Task: estimate the EAM (force field) result for gamma-TiCu (space group P4/nmm) (+1.5% shear strain between [110] and [001]).
Answer: strain energy 0.736 meV per atom and shear stress τ 1.097 GPa

Q: What does PBEsol give for MgZn$_4$S$_3$Se$_2$ (space group R3m)?
A: The ΔH$_f$ is -0.87 eV/atom.

Q: What does PBEsol give for VRe (space group P2$_1$/m)?
A: The DOS near E$_F$ (about ±0.2 eV) is 0.589 states/eV per atom, the ⟨v$_F$⟩ is 5.334 10⁵ m/s and the total-energy difference E − E_Imma is 53.09 meV per atom.

Q: What does HSE06+D3(BJ) give for PtNO$_2$F$_6$ (space group Cmmm) (+1.6% uniaxial strain along [010])?
A: The largest local magnetic moment (spin contribution) is 0.573 Bohr magnetons.

Task: estimate the HSE06 result for Cr$_4$AgZnTe$_8$ (space group F$\bar{4}$3m).
Answer: total magnetic moment per atom 0.82 μB/atom

Q: What does PET-OMat-S (machine-learned potential) give for KAgCl$_3$ (space group R$\bar{3}$c) (started as R-3c)?
A: The V/N is 26.5 A^3/atom.

Task: estimate the optPBE-vdW result for RuFe$_2$AlC (space group P4/mmm).
Answer: ΔH$_f$ -0.16 eV/atom

Task: estimate the PBEsol result for InGaAlP$_3$ (space group I4mm).
Answer: ΔH$_f$ -0.13 eV/atom

Task: estimate the PBEsol result for LaCoPtSi2 (space group P4/nmm).
Answer: min. optical phonon freq. at Γ (imag. as negative) 84.69 cm^-1

In the lab, NiAl (Pm-3m) shows a volume of 11.96 Å³/atom (diffraction).
Q: What does LAK give for B2 NiAl?
A: The V/N is 12.0 A^3/atom.

Task: estimate the revTPSS result for Cu$_2$GaAlS$_4$ (space group I$\bar{4}$).
Answer: computed band gap 1.40 eV

Q: What does r2SCAN+rVV10 give for Mn$_6$SiGeC$_2$ (space group I$\bar{4}$2m) (+3% biaxial strain in the (001) plane)?
A: The V/N is 11.9 A^3/atom.

Task: estimate the r2SCAN+D4 result for AlGaSe$_2$Te (space group R3m) (at 8 GPa).
Answer: DOS near E$_F$ (about ±0.2 eV) 0.202 states/eV per atom

Task: estimate the rVV10 result for C$_7$H$_4$Br$_2$O (space group P2$_1$/m) (+1.5% biaxial strain in the (010) plane).
Answer: hole effective mass (harmonic mean over directions) 1.285 m_e, strain energy 0.623 meV per atom and average in-plane stress (tensile positive) 0.473 GPa

Task: estimate the BEEF-vdW result for Co$_2$NiAl (space group Fm$\bar{3}$m).
Answer: V/N 11.5 A^3/atom

Q: What does PBEsol give for Pb$_4$Zn$_2$Se$_5$Te (space group P3m1)?
A: The hole effective mass (harmonic mean over directions) is 0.599 m_e.

Q: What does r2SCAN give for CrIr$_2$Ge (space group Fm$\bar{3}$m)?
A: The min. optical phonon freq. at Γ (imag. as negative) is 107.4 cm^-1.

Q: What does r2SCAN give for Hf$_3$Ti$_3$Ir$_2$ (space group R32)?
A: The V/N is 17.4 A^3/atom.

Task: estimate the PET-OMat-S (machine-learned potential) result for IrRuNi4Al6 (space group I4mm).
Answer: elastic modulus C$_{44}$ 121.1 GPa, ν$_H$ 0.309, polycrystalline longitudinal sound velocity 6.053 km/s, transverse acoustic velocity v$_T$ in polycrystalline form 3.182 km/s and Debye temperature from elastic constants 454.8 K

Q: What does HSE06 give for MgHgZn$_2$Te$_2$Se$_2$ (space group P1)?
A: The cell length a is 6.120 Å, the b lattice parameter is 6.128 Å, the unit-cell edge length c is 7.408 Å, the density is 5.625 g/cm3 and the mean nearest-neighbour distance is 2.568 Å.

Q: What does PBEsol give for FePd$_2$Ni (space group P2/m)?
A: The DOS near E$_F$ (about ±0.2 eV) is 1.001 states/eV per atom, the ⟨v$_F$⟩ is 2.948 10⁵ m/s, the degree of spin polarisation around E$_F$ is -70.20 % and the largest local magnetic moment (spin contribution) is 3.019 Bohr magnetons.

Task: estimate the PBE+U result for Gd$_8$Hf$_2$CuSb$_5$ (space group I422).
Answer: total magnetic moment per atom 3.94 μB/atom

Q: What does r2SCAN50 give for Rb$_2$SnSeTe (space group P2$_1$/m)?
A: The computed band gap is 3.08 eV.

Task: estimate the BEEF-vdW result for ZnLuAlSe$_4$ (space group I$\bar{4}$).
Answer: ΔH$_f$ -1.05 eV/atom